First-principles data

formula	space group	case	functional	result	measured
Na3Sc3Ga2N6	P-6, no. 174	-0.8% biaxial strain in the (0001) plane	r2SCAN	unit-cell edge length a 6.848 Å; unit-cell edge length c 4.541 Å; volumetric mass density 3.848 g cm⁻³; average nearest-neighbor distance 2.017 Å; shortest Ga–neighbor distance in the first coordination shell 1.861 Å; longest Ga bond length in the first coordination shell 1.901 Å	-
RuIrCo6	Pmm2, no. 25	-	PBEsol	unit-cell edge length a 2.567 Å; lattice constant b 7.959 Å; unit-cell edge length c 4.445 Å; volumetric mass density 11.83 g cm⁻³; average nearest-neighbor distance 2.450 Å	-
Bi7O5F11	C2	-	PBEsol	unit-cell edge length a 13.41 Å; lattice constant b 5.546 Å; unit-cell edge length c 9.154 Å; volumetric mass density 8.589 g cm⁻³; average nearest-neighbor distance 2.266 Å; angle β between the conventional lattice vectors a and c 95.75 deg	a = 13.524, b = 5.529, c = 9.189 Å (293 K, powder X-ray diffraction, on the paper's own axes)
Ba3SrSn2O6	P-3m1, no. 164	-	HSE06	unit-cell edge length a 6.264 Å; unit-cell edge length c 7.073 Å; volumetric mass density 5.755 g cm⁻³; average nearest-neighbor distance 2.257 Å	-